Simulation summary

| Formula | Space group | System | experimental value | Theory | Result |
|---|---|---|---|---|---|
| Li8SrPb3Ge4S16 | I-4m2, tetragonal | - | - | r2SCAN meta-GGA | cell volume per atom 21.0 A^3/atom |
| CaRh2ZnP | P4/nmm, tetragonal | - | - | r2SCAN meta-GGA | incompressibility 135 GPa |
| Ba2CaO2I2 | I4/mmm, tetragonal | - | - | r2SCAN+rVV10 | cell volume per atom 26.8 A^3/atom |
| BaInI3 | P63/m, hexagonal | - | - | r2SCAN meta-GGA | cell volume per atom 40.1 A^3/atom |
| ilmenite cadmium titanium oxide | - | - | - | HSE06 hybrid DFT | total magnetic moment per atom 0.00 μ_B/atom |
| ScMgTi2Al3 | P-6m2, hexagonal | - | - | r2SCAN meta-GGA | total magnetic moment per atom 0.00 μ_B/atom |
| Hf9N10 | P-1, triclinic | - | - | r2SCAN meta-GGA | incompressibility 257 GPa |
| V5Ni2Ru | Pmm2, orthorhombic | - | - | r2SCAN meta-GGA | shear modulus of elasticity 90 GPa; E-modulus 237 GPa |
| calcium magnesium nitride | P-3m1, trigonal | - | - | r2SCAN+rVV10 | cell volume per atom 13.0 A^3/atom |
| LaY2Si2Te | Pmmn, orthorhombic | - | - | r2SCAN meta-GGA | total magnetic moment per atom 0.00 μ_B/atom |
| Mg3AlV8O16 | P-4m2, tetragonal | - | - | r2SCAN meta-GGA | total magnetic moment per atom 0.18 μ_B/atom |
| chromium diboride(10-11) slab | R-3m, rhombohedral | - | CrB2 (P6/mmm): work function = 3.36 eV (probably effective work function, thermionic emission) | r2SCAN meta-GGA | work function Φ 4.66 eV |
| TiCu2Si2 | I4/mmm, tetragonal | - | - | r2SCAN meta-GGA | total magnetic moment per atom 0.00 μ_B/atom |
| KAgHgGeS4 | I-4, tetragonal | - | - | r2SCAN meta-GGA | crystal density 4.73 g/cm³; ΔE vs. competing phases 14 meV atom⁻¹; cohesive energy of the solid 3.08 eV per atom |
| TiMoC | P4/nmm | - | - | r2SCAN meta-GGA | total magnetic moment per atom 0.00 μ_B/atom |
| TlNbO4 | P2/c | - | - | HSE06 hybrid DFT | theoretical bandgap 3.62 eV |
| barium iridate | Pnma, orthorhombic | - | BaIrO3 (Pm-3m): volume = 13.79 Å³/atom (diffraction) | r2SCAN meta-GGA | cell volume per atom 14.8 A^3/atom |
| CsAgUTeS2 | Cmcm, orthorhombic | - | - | HSE06 hybrid DFT | theoretical bandgap 1.43 eV |
| Hg2SnSe4 | I-4, tetragonal | - | - | r2SCAN+rVV10 | enthalpy of formation -0.32 eV per atom |
| B2 magnesia(100) slab | - | - | MgO (Fm-3m): work function = 4.4 eV | r2SCAN meta-GGA | work function Φ 1.94 eV |
| NaLiCd2Al2F12 | I41/acd | - | - | r2SCAN+rVV10 | incompressibility 69 GPa |
| PdAu2(01-14) slab | P-3m1, trigonal | - | - | r2SCAN meta-GGA | surface energy 1.19 J/m² |
| Cs2CdSe2 | Ibam | (100) surface | - | r2SCAN+rVV10 | surface energy 0.30 J/m² |
| Hf2Ti10Mo4N15 | I4/mmm | - | - | r2SCAN meta-GGA | enthalpy of formation -1.55 eV per atom |